DFT results

Compound & Symmetry & System & Functional & Remark & V/N [Å³/atom] & lab value \\
\hline
Mg$_{2}$SeTe & P3m1 & (0001)-plane biaxial strain: -1.5% & DFT (PBEsol) & - & 29.1 & - \\
RbCsSc$_{2}$Te$_{4}$ & P$\bar{6}$m2 & - & PET-MAD-S 1.6 (machine-learned potential) & - & 35.1 & - \\
hexagonal perovskite Ba$_{5}$Ta$_{4}$O$_{15}$ & - & +1.6% axial strain in the [1$\bar{1}$00] direction & PET-OMat-S (machine-learned potential) & - & 15.0 & unstrained Ba5Ta4O15 (P-3m1): volume 14.23 Å³/atom (diffraction) \\
RbMgAuS2 & Cmme & - & DFT (PBEsol) & - & 24.9 & - \\
AgBi$_{3}$S$_{6}$ & P$\bar{1}$ & - & hybrid DFT (HSE06) & - & 24.7 & - \\
MgNbVO2F8 & Cm & - & r2SCAN+D3(BJ) & - & 14.7 & - \\
Ca$_{4}$NiPt$_{3}$Ga$_{2}$ & Cm & - & hybrid DFT (HSE06) & - & 21.0 & - \\
ScAlN$_{2}$ & Pmc2$_{1}$ & - & TM & - & 12.0 & - \\
Ba2CdWO6 & I4/m & at 4 GPa & DFT (r2SCAN) & - & 14.2 & - \\
YAuGe & P63mc & - & MACE-MPA-0 (machine-learned potential) & - & 21.3 & volume 20.52 Å³/atom (diffraction) \\
BaCaGa & P4/nmm & - & vdW-DF3-opt2 & - & 34.2 & - \\
Ti$_{2}$N$_{2}$O & Fmmm & - & DFT (LDA) & - & 13.6 & - \\
Zr$_{2}$VRh & P4/mmm & - & DFT (r2SCAN) & - & 17.8 & - \\
Nb$_{5}$Pt$_{3}$ & Cmmm & - & r2SCAN+SOC & - & 16.8 & - \\
Ga2Se3 & I41md & +1.2% biaxial strain in the (001) plane & DFT (LDA) & - & 27.5 & unstrained Ga2Se3 (Cc): volume 24.56 Å³/atom (diffraction) \\
IrRh$_{5}$Co$_{4}$ & Cmmm & - & DFT (PBEsol) & not the ground state & 12.3 & - \\
CdPb2S3 & Immm & -1.6% biaxial strain in the (001) plane & SevenNet-l3i5 (machine-learned potential) & - & 24.5 & - \\
Sr2AlNbO6 & I4/m & -2.4% uniaxial strain along [110] & DFT (PBEsol) & - & 11.6 & - \\
Ni$_{2}$GaAl & P4/mmm & - & vdW-DF-cx & - & 11.9 & - \\
Nb$_{4}$CuIn & I422 & - & DFT (r2SCAN) & - & 17.8 & - \\
CdAs2 & I4122 & -2% biaxial strain in the (001) plane & DFT (PBEsol) & - & 24.1 & - \\
RbLi2BiBr3Cl3 & P1 & +0.5% biaxial strain in the (100) plane & PET-MAD-S 1.6 (machine-learned potential) & - & 32.4 & - \\
MgSnTe$_{2}$ & R$\bar{3}$m & external pressure of 1.5 GPa & HSE12s & - & 28.4 & - \\
Rh$_{4}$Sn$_{3}$Pb$_{5}$ & P$\bar{4}$3m & -1.2% axial strain in the [110] direction & SevenNet-l3i5 (machine-learned potential) & - & 24.0 & - \\